Calculated properties

We ran PBE on the neutral Si_i defect in Si13C3 in Pm (simulation box of 32 atoms) and found that its density of states within about 0.4 eV of the Fermi level is 0.208 states/eV per atom. We ran PBE on pseudobrookite-type magnesium dititanate (remark: doubtful: it includes the strain energy of another functional's geometry) and found that its formation energy is -2.94 eV/atom. When it is measured, the formation enthalpy is -2509 kJ/mol (298 K, NIST-JANAF thermochemical tables). When the (100) surface of WRuO4 in Cmmm (6.8 Å film) is calculated with PBEsol, the work function is 5.64 eV. We ran PBE on spinel cadmium indate and found that its volume is 14.4 Å³/atom. Measurements on it find a volume of 13.75 Å³/atom (diffraction). We ran PBE+D3(BJ) on a neutral S vacancy in Ga4Se3S in P3m1 (32-atom cell, from the pure elements) (remark: doubtful) and found that its formation energy is 3.32 eV. We ran r2SCAN+rVV10 on the (010) surface of NiAgCu2 in P21/m (6.6 Å film) (remark: doubtful: it includes the strain energy of another functional's geometry) and found that its surface energy is 1.75 J/m2. We ran RPBE on dhcp silver and found that its density of states within about 0.2 eV of the Fermi level is 0.268 states/eV per atom and its mean Fermi velocity is 13.82 10⁵ m/s. We ran r2SCAN+rVV10 on the P_Se defect (next to 3 Ti) in TiMoS2Se2 in P3m1 (substitution level 1/8) and found that its density of states within about 0.4 eV of the Fermi level is 0.199 states/eV per atom. When the Mn_Ru defect in Heusler TiAlRu2 (substitution level 1/16) is calculated with PBEsol (remark: doubtful: the average over energy may be far from the value at the Fermi level itself, and can even change the other way), the density of states within about 0.4 eV of the Fermi level is 0.643 states/eV per atom. When LiHg3 in P63/mmc (under +1.2% of biaxial strain in the (0001) plane) is calculated with r2SCAN, the density of states within about 0.4 eV of the Fermi level is 0.285 states/eV per atom. When C54 TiSi2 in Fddd is calculated with LDA, the volume is 13.5 Å³/atom. Measurements on TiSi2 (Fddd) find a volume of 14.14 Å³/atom (diffraction). When CaBe2As2 (11-20) in P-3m1 (11.4 Å thin film) is calculated with SCAN, the theoretical smallest direct gap is 1.805 eV.